Calculations on Mn1 Ta1 (I41/amd) with DFT-r2SCAN yield a shear modulus of 84 GPa and a Young's modulus of 212 GPa. Calculations on Fe5Si3 (I4/mcm) with DFT-r2SCAN yield a shear modulus of 108 GPa and a Young's modulus of 273 GPa. When Fe5Si3 (P63/mcm) is measured, the Young's modulus is 225 GPa (polycrystal, 273 K, flexural resonance).